DFT results

When Pt2PbGa2 in P6_3/mmc is calculated with MACE-MPA-0 (machine-learned potential), the cell volume per atom is 20.2 Å³/atom.
When MgBe3Se4 in P-43m (-1.5% (001) biaxial strain) is calculated with r2SCAN, the cell volume per atom is 19.1 Å³/atom.
When Na2Ba2UO2S4 in P-1 (uniaxial strain ε = +3.6% along [001]) is calculated with HSE06, the cell volume per atom is 23.8 Å³/atom. Experimentally, unstrained Na2Ba2UO2S4 (P-1) has a volume of 22.92 Å³/atom (100 K, diffraction).
When Pd3Ni3Ge2Si2 in Cm is calculated with r2SCAN, the cell volume per atom is 14.1 Å³/atom.
We ran r2SCAN on Ba3CoC4 in C2/m and found that its cell volume per atom is 20.9 Å³/atom.
We ran PET-OMAD-S (machine-learned potential) on Ca4Zr3TiO12 in P4/mmm (under 2 GPa pressure) and found that its cell volume per atom is 13.0 Å³/atom.
We ran PBE+U on Mn2VO5 in C2/c and found that its cell volume per atom is 11.0 Å³/atom.
When ordered Mg0.5Zn0.5O in P3m1 is calculated with MACE-MPA-0+D3(BJ) (machine-learned potential), the cell volume per atom is 12.0 Å³/atom.
We ran MACE-MPA-0 (machine-learned potential) on AuNiCo6In4 in P3m1 and found that its cell volume per atom is 14.7 Å³/atom.
When InGe2 in I4/mmm is calculated with PBEsol, the cell volume per atom is 21.0 Å³/atom.
We ran PBEsol on Ni3Pd3Sn2 in P2_1/m and found that its cell volume per atom is 14.2 Å³/atom.
We ran rigid-ion Morse (force field) on CaZnO2 in Pmmn (+1.2% (001) biaxial strain) and found that its cell volume per atom is 11.6 Å³/atom.